Within LAK, Ta3VC4 (Cmmm, No. 65) (remark: doubtful: it includes the strain energy of another functional's geometry) is found to have an energy relative to the P21/m order of -2.543 meV/atom.
YScAlN3 (P3m1, No. 156) was studied in r2SCAN, where its hole mass (harmonic mean over directions) equals 0.437 m_e.
Within PBE+D4, Al2PAs (R3m, No. 160) is found to have an energy of formation of -0.52 eV/atom.
W3MoS8 (P-6m2, No. 187) ((0001) plane strained biaxially by -1.5%) was studied in PBE+D3(BJ), where its strain normal to the (0001) plane equals 0.498 %.
ScB2N3 (P6_3/mmc, No. 194) (cell parameters taken from AlB2N3) was studied in rev-vdW-DF2, where its mean distance to the nearest neighbour equals 1.598 Å and its mean distance from the Sc site to its 3 nearest neighbours equals 1.598 Å.
GeSi3O8 (P321, No. 150) (P321-ordered, unlike-pair fraction 12%) was studied in MACE-MPA-0 (machine-learned potential), where its energy of formation equals -2.67 eV/atom.
Within PBEsol, Sr2HfSnO6 (I4/m) (remark: doubtful) is found to have a hole mass (harmonic mean over directions) of 2.191 m_e.
SiGe2C (P-4m2, No. 115) (uniaxial strain ε = +0.5% along [100]) was studied in PBE, where its lowest optical phonon at the zone centre (negative if imaginary) equals 125.7 cm⁻¹.
Within PBEsol, SnSi2Ge3 (I-4m2, No. 119) ((001) plane strained biaxially by +1%) is found to have a volume of 23.7 Å³/atom.
TaWCN (Pmm2, No. 25) was studied in MACE-MPA-0 (machine-learned potential), where its volume equals 10.6 Å³/atom.
Mn4Si3Sb5 (P-4m2, No. 115) was studied in PBE, where its calculated gap between filled and empty bands at the mesh's k-points, which can be wider than the band gap (0 if under 0.1 eV) equals 0.00 eV.
CeNi4Pb (Cmmm, No. 65) was studied in MACE-MPA-0 (machine-learned potential), where its lowest optical phonon at the zone centre (negative if imaginary) equals 31.16 cm⁻¹.
Within PBEsol, In2GaAlS6 (R3) (remark: without LO-TO splitting) is found to have a top optical phonon of 359 cm-1.
t-zirconium oxide ((001) plane strained biaxially by +1.2%) was studied in PBEsol, where its lowest optical phonon at the zone centre (negative if imaginary) equals 86.49 cm⁻¹.
Within LAK, ZrSi3O8 (Cmmm, No. 65) is found to have a calculated band gap of 3.68 eV.
Ta4Nb3C7 (R-3m, No. 166) ((0001) plane strained biaxially by -3%) was studied in PBE, where its density of states within about 0.4 eV of the Fermi level equals 0.320 states/eV per atom.
Within PBEsol, CsCl-type NiMn is found to have a density of states within about 0.2 eV of the Fermi level of 0.777 states/eV per atom, a mean Fermi velocity of 3.461 10⁵ m/s, a spin polarisation near the Fermi level of -63.10 % and a largest spin moment on one atom of 3.333 μB.
Within Vashishta (force field), SiO2 (silicon(IV) oxide) (P6_222, No. 180) (uniaxial strain ε = -2.4% along [1-100]) is found to have a volume of 13.2 Å³/atom. When unstrained SiO2 (P6222) is measured, the volume is 13.23 Å³/atom (diffraction).
Ti3VO8 (C2/m, No. 12) was studied in SCAN (remark: doubtful), where its density of states within about 0.4 eV of the Fermi level equals 0.268 states/eV per atom and its spin polarisation near the Fermi level equals 98.96 %.
Within PBE+D3(BJ), Li3Cl2Br (P-6m2, No. 187) is found to have a mean electron mass of 0.48 m_e.
double perovskite barium iron molybdenum oxide was studied in r2SCAN, where its density of states within about 0.2 eV of the Fermi level equals 0.181 states/eV per atom, its spin polarisation near the Fermi level equals -100 % and its largest spin moment on one atom equals 3.889 μB. Measurements on it find an ordered moment of 4.1 μB (for Fe, give or take 0.1, at 10 K, by neutron diffraction, on a powder).
Within PBE, Li8PbGeO8 (Amm2, No. 38) is found to have a mean electron mass of 0.64 m_e.
RuNi2Ge (Fm-3m) (on the lattice of RuNi2Cd) was studied in MS2, where its density of states within about 0.2 eV of the Fermi level equals 1.114 states/eV per atom, its mean Fermi velocity equals 2.890 10⁵ m/s, its spin polarisation near the Fermi level equals -36.36 % and its largest spin moment on one atom equals 1.308 μB.
TaNbN2 (C2/m, No. 12) (under 6 GPa pressure) was studied in PBE, where its volume equals 10.6 Å³/atom.
Within PBE, AgInSn (I4mm, No. 107) (remark: doubtful: it includes the strain energy of another functional's geometry) is found to have an energy of formation of 0.06 eV/atom.
Au2In (P6_3/mmc, No. 194) was studied in optB88-vdW, where its density of states within about 0.2 eV of the Fermi level equals 0.304 states/eV per atom.
Within PBE, In5AlPSb5 (Cm, No. 8) (uniaxial strain ε = +1% along [100]) is found to have a volume of 34.0 Å³/atom.
Fe4SbP (P4mm, No. 99) was studied in revPBE, where its net moment equals 0.00 μB/atom.
alpha-Bi2SeO5 (Aem2) (-4.5% biaxial strain in the (100) plane) was studied in r2SCAN+D4, where its mean electron mass equals 0.67 m_e.
cubic perovskite RbZnF3 (Pm-3m) was studied in PBEsol, where its static permittivity equals 8.5.
Within MACE-MPA-0 (machine-learned potential), cubic strontium hafnium oxide is found to have a volume of 14.2 Å³/atom.
Within PBEsol, GaAlP2 (Pmc2_1, No. 26) is found to have an energy of formation of -0.48 eV/atom.